| Crystal | Space group | System | Theory | Remark | Result | experimental value |
|---|---|---|---|---|---|---|
| hexagonal BaBr2 | P-62m | - | HSE06 | - | volume 34.3 Å³/atom | BaBr2 (Pnma): volume 33.90 Å³/atom (diffraction) |
| Y8MgS4 | I4/m | (101) slab, 7.3 Å thick film | PET-OMAD-S (machine-learned potential) | - | surface energy 1.06 J/m2 | - |
| antiperovskite PdCo3N | - | - | AM05 | - | density of states within about 0.4 eV of the Fermi level 1.155 states/eV per atom; spin polarisation near the Fermi level -62.95 %; largest spin moment on one atom 1.557 μB | PdCo3N (Pm-3m): ordered moment 1.2 μB (film, for Co, magnetometry) |
| Nb2Cu3O8 | P-1 | (001) slab, 11.5 Å thick film | r2SCAN | not the ground state | electron affinity 6.72 eV | - |
| Cd5MgTe6 | P-4m2 | neutral Mg antisite on the Cd site (site 1 of 3), 24 atoms per supercell | r2SCAN | - | mean outward shift of the defect site's first shell of neighbours -0.036 Å; largest shift of a host atom 0.040 Å | - |
| IrTi3O | Cmcm | (110) slab, 5.7 Å thick film | r2SCAN | - | mean distance to the nearest neighbour 2.138 Å; distance between the film's outermost nuclei 4.751 Å; shortest distance between two atoms 1.987 Å | - |
| ZnCa | Cmcm | neutral Ca self-interstitial, 24 atoms per supercell | r2SCAN+D4 | - | density of states within about 0.4 eV of the Fermi level 0.674 states/eV per atom | - |
| ZnAl2Te4 | I-4 | Fe substituting for Zn, 1 in 5 | PBEsol+SOC | - | net spin moment of the cell 3.983 μB; largest spin moment on one atom 3.194 μB; largest orbital moment on one atom, in size 0.104 μB | - |